First-principles data

Compound; Symmetry; System; lab value; Functional; Volume [Å³ per atom]
ordered GeS0.2Te0.8; I4/mmm; -; -; vdW-DF-C09; 26
YInSi2O7; C2; -; -; SevenNet-l3i5 (machine-learned potential); 13
zinc germanium nitride (ZnGeN2); R3m; -; ZnGeN2 (Pna21): volume = 11.40 Å³/atom (diffraction); DFT (PBE); 12
indium (In); R-3m; -; In (I4/mmm): volume = 26.14 Å³/atom (diffraction); DFT-LDA; 25
gallium phosphide (GaP); P4/mmm; -; GaP (F-43m): volume = 20.24 Å³/atom (diffraction); DFT (PBEsol); 16
ordered Ge0.5Si2.5N4; I-4; -; -; revPBE; 10
cubic perovskite YRh3B; -; +1.5% biaxial strain in the (110) plane; unstrained YRh3B (Pm-3m): volume = 14.44 Å³/atom (diffraction); r2SCAN meta-GGA; 15
ordered Ti0.5Zr0.5O2; R-3m; at 10 GPa; -; PET-OMat-S (machine-learned potential); 10
potassium orthovanadate (K3VO4); I-42m; -; volume = 17.82 Å³/atom (diffraction); PET-MAD-S 1.6 (machine-learned potential); 20
rhombohedral antimony selenide; R-3m; -; Sb2Se3 (Pnma): volume = 27.09 Å³/atom (diffraction); SevenNet-l3i5+D3(BJ) (machine-learned potential); 26
θ-tantalum nitride; -; +2.4% biaxial strain in the (0001) plane; unstrained TaN (P-6m2): volume = 10.78 Å³/atom (diffraction); DFT (PBEsol); 11
wurtzite aluminum nitride; -; -; volume = 10.43 Å³/atom (diffraction); r2SCAN meta-GGA; 10